| formula | space group | case | observed | theory | result |
|---|---|---|---|---|---|
| Ti5TaRu6 | #65 | -1% biaxial strain in the (100) plane | - | AM05 | theoretical E_gap 0.0 eV |
| CuFeO2 | P63/mmc | spins parallel | CuFeO2 (R-3m): ordered moment 4.4 μB (for Fe, by neutron diffraction) | PBEsol+SOC | max. atomic spin moment m_s 1.007 μB; largest magnitude of the atomic orbital moment μ_L 0.113 μB |